First-principles data

WMoVCrC2 in P4mm was studied in GGA-PBEsol, where its bulk modulus equals 318 GPa.
Ca4MgCdPd4 in C2/m was studied in PET-OMAD-S (machine-learned potential), where its shear modulus (Hill average) equals 25.97 GPa, its Young's modulus (Hill average) equals 68.24 GPa, its highest zone-centre vibration of the computed cell equals 294.6 cm⁻¹, its energy of mixing from Ca2MgPd2 and Ca2CdPd2 in the Immm structure equals -0.656 meV/atom, its Poisson's ratio (Hill average) equals 0.314 and its longitudinal speed of sound in a polycrystal equals 4.189 km/s.
YSc4GaN6 in P-3m1 was studied in r²SCAN, where its mean electron mass equals 0.32 m_e.
Within GAM, NaGeCl3 in R3c is found to have an energy of formation of -1.27 eV/atom.
Within GGA-PBEsol, YAu5As in P4/mmm is found to have an energy of formation of -0.28 eV/atom.
Within PET-OMat-S (machine-learned potential), Zr2Mo2C3 in R-3m (remark: without LO-TO splitting) is found to have a top optical phonon of 642 cm-1.
Within r²SCAN, Cu3AsS4 in P-43m (+2% equibiaxial strain in (111)) (remark: without LO-TO splitting) is found to have a top optical phonon of 314 cm-1.
ZrWAg in P4/nmm was studied in GGA-PBEsol, where its elastic constant C33 equals 158.1 GPa, its elastic constant C44 equals 68.27 GPa, its Drude plasma energy (mean over directions) equals 4.357 eV, its Drude plasma energy (in the basal plane) equals 4.601 eV, its Drude plasma energy (along c) equals 3.820 eV and its resistivity times mean free path, ρλ (mean over directions) equals 13.02 10⁻¹⁶ Ω m².
Within HSE, Al2InGa2As5 in Cm (+1.2% biaxial strain in the (010) plane) is found to have a volume of 24.4 Å³/atom.
VTaP2 in Pmc21 was studied in r²SCAN, where its phonon-limited resistivity at 300 K equals 70.7 μΩ cm.
Within r²SCAN, La3ScO in Pm-3m is found to have an energy of formation of -1.26 eV/atom.
Sb4Se3 in Pnma (pressurized to 0.5 GPa) was studied in r²SCAN+D3(BJ), where its lattice constant a equals 9.537 Å, its lattice constant b equals 8.537 Å, its lattice constant c equals 10.84 Å, its density equals 5.449 g/cm³, its mean distance to the nearest neighbour equals 2.579 Å and its shortest distance from Sb to its first shell of neighbours equals 2.558 Å.
MgSiAs2 in Pna21 was studied in GGA-PBEsol, where its mean electron mass equals 0.38 m_e.
Cr3Co6InGa2 in Immm was studied in r²SCAN, where its net moment equals 0.80 μB/atom.
BaCaSnO4 in Cmcm (cell parameters taken from BaSrSnO4) was studied in r²SCAN, where its lowest optical phonon at the zone centre (negative if imaginary) equals -155.2 cm⁻¹.
Within r²SCAN, Co3Ag2Ni in C2/m is found to have a net moment of 1.01 μB/atom.
CdP2 in I4_122 was studied in r²SCAN, where its volume equals 22.4 Å³/atom. When CdP2 (Pna21) is measured, the volume is 23.07 Å³/atom (diffraction).
Au3Cu in Pm-3m (+2% biaxial strain in the (110) plane) was studied in HISS (remark: doubtful: the k-mesh, or the interpolation on it, may be too coarse), where its density of states within about 0.2 eV of the Fermi level equals 0.265 states/eV per atom and its mean Fermi velocity equals 10.52 10⁵ m/s.
RhBr3 in C2/m (pressurized to 2 GPa) was studied in HSE06+D3, where its computed band gap equals 2.54 eV.
LaAgPdIn in R3m was studied in LAK, where its density of states within about 0.2 eV of the Fermi level equals 0.747 states/eV per atom and its mean Fermi velocity equals 3.891 10⁵ m/s.
SrCaO4 in C2 was studied in r²SCAN+D3(BJ)-ATM, where its energy of formation equals -2.16 eV/atom.
Mg3Zn2S3Se2 in Cm was studied in PBE0, where its highest zone-centre vibration of the computed cell equals 363.4 cm⁻¹.
BaSrF2 in R-3m (+1.5% equibiaxial strain in (0001)) was studied in r²SCAN-L, where its volume equals 28.6 Å³/atom.
Be5Ti in P6/mmm was studied in WC+SOC, where its density of states within about 0.2 eV of the Fermi level equals 0.326 states/eV per atom.
Within HSE, Ga2O3 in Pbcn is found to have a computed band gap of 4.23 eV. Measurements on Ga2O3 (C2/m) find a band gap of 4.9 eV (direct).
In2Al2NP3 in P3m1 was studied in HSE, where its energy of formation equals -0.33 eV/atom.
Within MS-B86bl, RhNi2Mg3 in P4/mmm is found to have a volume of 14.4 Å³/atom.
Within GGA-PBEsol, Li4BaP2 in R-3m is found to have a static permittivity of 20.6.
Within HSE, HfTa3P4 in Pm-3m is found to have a computed band gap of 0.00 eV.
Within GGA-PBEsol, SrZrP2O8 in P-3m1 (remark: without LO-TO splitting) is found to have a top optical phonon of 1175 cm-1.
Within GGA-PBEsol, Li4BaSr3P4 in C2/m is found to have a density of 3.416 g/cm³, a mean distance to the nearest neighbour of 2.746 Å, a lattice constant a of 17.83 Å, a lattice constant b of 4.381 Å, a lattice constant c of 7.590 Å and a β of the conventional cell of 115.2 °.
n = 3 Ruddlesden–Popper Sr4Ti3O10 was studied in HSE, where its computed smallest direct gap equals 3.677 eV.